Ti3Ni3Ge2Si (P-62m) / DFT (r2SCAN) / a: 6.175 Å / c-axis length: 3.657 Å
rhombohedral ordered In0.2Al0.8P0.2As0.8 (R3m, rhombohedral), Ge replacing As (Ge_{As}) (site 3 of 4), 1/16 substitution / DFT (r2SCAN) / a: 4.037 Å / c-axis length: 49.90 Å / ⟨d⟩ from the doped site to its 4 NNs: 2.452 Å / lattice volume change on a per-atom basis: 0.179 %
orthorhombic GdNiO3 (Pnma, orthorhombic), N replacing O (N_{O}) (4-fold site), 1/24 substitution / DFT (PBEsol) / a: 5.465 Å / lattice constant b: 7.377 Å / c-axis length: 5.214 Å / ⟨d⟩ from the doped site to its 2 NNs: 1.840 Å / lattice volume change on a per-atom basis: 0.009 %
monoclinic TiSnSe2Te2 (P2/m, monoclinic) / r2SCAN+D3(BJ) / a: 6.407 Å / lattice constant b: 3.734 Å / c-axis length: 6.905 Å / D_calc: 5.830 g/cm³ / average nearest-neighbor distance: 2.685 Å / angle β between the conventional lattice vectors a and c: 91.70 deg
Cd5Zn3Se8 (P3m1) / hybrid DFT (HSE06) / a: 4.218 Å / c-axis length: 27.80 Å
stishovite (SiO2), Pb replacing Si (Pb_{Si}), 1/16 substitution / DFT (r2SCAN) / a: 4.240 Å / c-axis length: 2.718 Å / ⟨d⟩ from the doped site to its 6 NNs: 2.040 Å / lattice volume change on a per-atom basis: 4.504 %
tetragonal Sr2ScPd7P3 (I-4m2, tetragonal) / DFT (r2SCAN) / a: 4.161 Å / c-axis length: 26.84 Å
hexagonal FrPbCO3F (P-6m2, hexagonal) / hybrid DFT (HSE06) / a: 5.472 Å / c-axis length: 5.073 Å / D_calc: 6.429 g/cm³ / average nearest-neighbor distance: 1.908 Å / shortest interatomic distance d_min: 1.282 Å
Au3Cu, slab model of the (0001) surface, thickness ≈ 12 Å, indexed as {0001} in the underlying hexagonal cell / DFT (PBEsol) / a: 5.574 Å / average nearest-neighbor distance: 2.749 Å / out-of-plane distance between the outermost atoms: 9.426 Å
YNi2Cu4 (I4/mmm) / DFT (r2SCAN) / a: 6.223 Å / c-axis length: 4.808 Å / D_calc: 8.215 g/cm³ / average nearest-neighbor distance: 2.450 Å / shortest interatomic distance d_min: 2.404 Å
monoclinic Ga3Al2N4P (Cm, monoclinic) / DFT (r2SCAN) / a: 5.649 Å / lattice constant b: 3.261 Å / c-axis length: 13.71 Å
famatinite-type Cu3AsSe4, N replacing Se (N_{Se}), 1/16 substitution / DFT (r2SCAN) / a: 5.491 Å / c-axis length: 10.89 Å / ⟨d⟩ from the doped site to its 4 NNs: 1.918 Å / lattice volume change on a per-atom basis: -4.092 %
tetragonal MgCu2Zn4 (I4/mmm, tetragonal), Mn replacing Mg (Mn_{Mg}), 1/4 substitution / DFT (r2SCAN) / a: 6.334 Å / c-axis length: 4.903 Å / ⟨d⟩ from the doped site to its 20 NNs: 3.093 Å / lattice volume change on a per-atom basis: -1.052 %
LaB2C (R-3m), Y substituting for La (3-fold site), 1 in 6 / DFT (r2SCAN) / a: 6.695 Å / c-axis length: 11.76 Å / ⟨d⟩ from the doped site to its 3 NNs: 2.486 Å / lattice volume change on a per-atom basis: -2.215 %
rhombohedral Ca2Pt3Cu (R-3m, rhombohedral), Mn replacing Cu (Mn_{Cu}), 1/4 substitution / DFT (r2SCAN) / a: 5.508 Å / c-axis length: 12.46 Å / ⟨d⟩ from the doped site to its 6 NNs: 2.612 Å / lattice volume change on a per-atom basis: 0.931 %
orthorhombic Pb6SeTe5 (Pmmm, orthorhombic) / DFT (r2SCAN) / a: 4.576 Å / lattice constant b: 6.485 Å / c-axis length: 13.74 Å
orthorhombic Ag2AuCu5 (Cmmm, orthorhombic) / DFT (r2SCAN) (remark: doubtful) / a: 7.414 Å / lattice constant b: 7.718 Å / c-axis length: 3.850 Å
HgZn5S5Se (P3m1), Te substituting for S (site 5 of 5), 1 in 20 / DFT (r2SCAN) / a: 3.911 Å / c-axis length: 19.42 Å / ⟨d⟩ from the doped site to its 4 NNs: 2.564 Å / lattice volume change on a per-atom basis: 1.717 %
orthorhombic Y2FeIrGa4 (Amm2, orthorhombic) / DFT (r2SCAN) (remark: not the ground state) / a: 6.645 Å / lattice constant b: 4.230 Å / c-axis length: 10.27 Å
monoclinic In2S2Se (C2/c, monoclinic), Hg replacing In (Hg_{In}), 1/12 substitution / DFT (r2SCAN) / a: 11.65 Å / lattice constant b: 6.743 Å / c-axis length: 7.224 Å / lattice volume change on a per-atom basis: 0.509 %
monoclinic MgAgF4 (P2_1/c, monoclinic) / DFT (r2SCAN) / a: 5.490 Å / lattice constant b: 4.934 Å / c-axis length: 5.519 Å / D_calc: 4.763 g/cm³ / average nearest-neighbor distance: 2.015 Å / angle β between the conventional lattice vectors a and c: 103.8 deg
BSb (P42/mnm) / hybrid DFT (HSE06) / a: 6.394 Å / c-axis length: 3.690 Å / D_calc: 5.837 g/cm³ / average nearest-neighbor distance: 2.245 Å / average bond length from B to its 4 closest atoms: 2.269 Å
triclinic K4ThSe4 (P-1, triclinic) / hybrid DFT (HSE06) / a: 4.516 Å / lattice constant b: 8.149 Å / c-axis length: 9.990 Å / D_calc: 3.473 g/cm³ / average nearest-neighbor distance: 3.050 Å / average bond length from K to its 4 closest atoms: 3.241 Å
tetragonal ordered In0.25Al0.75P (P-4m2, tetragonal) / hybrid DFT (HSE06) / a: 3.943 Å / c-axis length: 22.34 Å
double perovskite MgLa2TiO6 / DFT (PBEsol) / a: 5.525 Å / lattice constant b: 5.574 Å / c-axis length: 9.569 Å [observed: a = 5.564 Å (powder XRD, on the paper's own axes)]
perovskite YGaO3 (Pnma, orthorhombic) / DFT (r2SCAN) / a: 5.535 Å / lattice constant b: 7.545 Å / c-axis length: 5.256 Å
rhombohedral Li2PdTeO6 (R3, rhombohedral) / DFT (r2SCAN) / a: 5.127 Å / c-axis length: 14.28 Å
tetragonal Si2C (I4_1/amd, tetragonal), N replacing C (N_{C}), 1/10 substitution / DFT (r2SCAN) / a: 3.331 Å / c-axis length: 14.17 Å / ⟨d⟩ from the doped site to its 4 NNs: 1.952 Å / lattice volume change on a per-atom basis: 0.018 %
Yb2FeS4 (I41/amd) / DFT (PBEsol) / a: 7.547 Å / c-axis length: 10.67 Å
hexagonal NiCl2 (P6_3mc, hexagonal), S replacing Cl (S_{Cl}) (site 2 of 2), 1/16 substitution / r2SCAN+rVV10 / a: 3.433 Å / c-axis length: 11.47 Å / ⟨d⟩ from the doped site to its 3 NNs: 2.282 Å / lattice volume change on a per-atom basis: -0.589 %
monoclinic La5Ga2 (C2/c, monoclinic) / DFT (PBEsol) / a: 16.02 Å / lattice constant b: 5.806 Å / c-axis length: 8.729 Å / D_calc: 6.856 g/cm³ / average nearest-neighbor distance: 3.119 Å / angle β between the conventional lattice vectors a and c: 95.62 deg
tetragonal PtAu5Ag4 (P4/mmm, tetragonal) / DFT (r2SCAN) / a: 2.868 Å / c-axis length: 20.84 Å / D_calc: 15.61 g/cm³ / average nearest-neighbor distance: 2.864 Å / shortest interatomic distance d_min: 2.854 Å